Computed values

Sb4As3I3 (Cm) by r²SCAN → calculated band gap 0.00 eV
Zr3Si5C8 (P-4), +1.5% equibiaxial strain in (100) by LDA → volume 12.2 Å³ per atom
InGaO3 (Cm), uniaxial strain ∥ [010]: -3.6%, transverse dimensions constant by HSE03 → calculated minimum direct band gap 2.787 eV; vs measured: unstrained InGaO3 (β-Ga2O3 type, C2/m): band gap 3.3 eV (approximate)
Pb2CGe (R3m) by PET-OMAD-S (machine-learned potential) → bulk modulus B_0 51 GPa
Cu3Mn (Pmmm), in the Cu3Zn lattice by RPBE → total magnetic moment per atom 0.93 μ_B/atom
Pb3SnS2Se2 (Pmmm) by revPBE → lowest q = 0 optical phonon frequency ν_opt (minus sign if imaginary) -93.35 cm⁻¹
CdCuF3 (P2/m) by PET-MAD-S 1.6 (machine-learned potential) → volume 16.1 Å³ per atom
zinc-blende aluminium arsenide, -1% equibiaxial strain in (001) by PBE → lowest q = 0 optical phonon frequency ν_opt (minus sign if imaginary) 349.5 cm⁻¹, ε_∞ (isotropic average) 9.471; vs measured: unstrained AlAs (F-43m): electronic permittivity 8.16
trigonal tellurium (P3_221) by PBEsol (remark: doubtful) → average distance from each atom to its closest neighbor 2.926 Å
BiSbSeTe2 (C2/m), +1.6% biaxial strain in the (100) plane by rev-vdW-DF2 → ΔE vs. the undeformed cell 3.236 meV per atom, mean in-plane stress σ_∥ (positive = tensile) 1.069 GPa
Al2PSb (P-4m2) by PBE → volume 25.2 Å³ per atom
Mn6MgInC2 (Fm-3m), ISPIN = 1 by MS2 → N(E) within ~0.2 eV of E_F 0.796 states/eV per atom, ΔE vs. FM start 349.9 meV per Mn atom
Rb2NaAgTi2O6 (C2), shear strain of +2.25% between the [001] and [010] directions by r²SCAN → ΔE vs. the undeformed cell 0.537 meV per atom, shear component of the stress tensor 0.553 GPa
Er3Ho9Mn2Bi4 (Pm) by PBE (remark: 4f levels left out) → calculated band gap on the k-point mesh, which may exceed the true gap (0 if below 0.1 eV) 0.00 eV
Co3Cu3Sn2 (Amm2), -3% biaxial strain in the (001) plane by PBEsol → total magnetic moment per atom 0.26 μ_B/atom
KTlBr2 (P-3m1) by r²SCAN → lowest q = 0 optical phonon frequency ν_opt (minus sign if imaginary) 37.13 cm⁻¹
cubic Laves phase NaPt2 by PBEsol → bulk modulus B_0 142 GPa
BaCaTi2O6 (Pmm2) by PBEsol → theoretical density 5.009 g/cm3, average distance from each atom to its closest neighbor 2.029 Å, cell length a 3.888 Å, unit-cell parameter b 7.766 Å, c-axis length 4.052 Å, ⟨d⟩ from the Ca site to its 8 NNs 2.571 Å
ScInAlN3 (I4mm), uniaxial strain ∥ [110]: +2%, transverse dimensions constant by PBEsol → ΔE vs. the undeformed cell 4.021 meV per atom, stress along the uniaxial loading direction (positive for tension) 5.976 GPa
pyrite-type SnO2 (Pa-3), -1% biaxial strain in the (111) plane by PBE → volume 11.4 Å³ per atom; vs measured: unstrained SnO2 (P42/mnm): volume 11.91 Å³/atom (diffraction)
InGaP2 (P3m1), -3% [1-100] uniaxial strain by PBE → volume 23.3 Å³ per atom
Mn2CoNiAs2 (R3m), under an applied pressure of 6 GPa by PBEsol → N(E) within ~0.2 eV of E_F 0.365 states/eV per atom, spin polarization around the Fermi energy 100 %, largest atomic spin magnetic moment 3.286 μB
BAs, sheet by PET-OMat-S+D3(BJ) (machine-learned potential) (remark: without LO-TO splitting) → highest Γ-point phonon frequency 817 cm⁻¹
hexagonal tungstia (P6/mmm), +1% [1-100] uniaxial strain by PBEsol → volume 15.2 Å³ per atom; vs measured: unstrained WO3 (P6/mmm): volume 14.99 Å³/atom (diffraction)
gallium monosulfide (R-3m) by PBE+D3(BJ) → C33 40.63 GPa, C44 10.92 GPa, Poisson's ratio ν_H in the Hill approximation 0.247
MgSnN2 (R3m) by PBEsol → lowest q = 0 optical phonon frequency ν_opt (minus sign if imaginary) 119.0 cm⁻¹
AuAgSn (R3m) by PBEsol (remark: doubtful) → mean carrier speed at the Fermi energy 9.721 10⁵ m/s
half-Heusler HfNiSi, -2.25% equibiaxial strain in (001) by rSCAN → volume 15.3 Å³ per atom
GaAl3O6 (R-3), in the InAl3O6 lattice by HSE06@PBE → calculated band gap 5.49 eV; vs measured: GaAl3O6 (alloy, R-3c): band gap 7.88 eV (film, XPS energy-loss onset)
sodium metaniobate (P4mm) by PBE (remark: doubtful: it includes the strain energy of another functional's geometry) → enthalpy of formation -2.47 eV per atom; vs measured: NaNbO3 (rhombic, Pbcm): formation enthalpy -1325 kJ/mol (298 K)
CsW2O6 (Fd-3m), +2% equibiaxial strain in (001) by PET-OMat-S (machine-learned potential) → volume 16.6 Å³ per atom
Mg5ZnO6 (P2/m), -1.2% [001] uniaxial strain by PBE → volume 9.6 Å³ per atom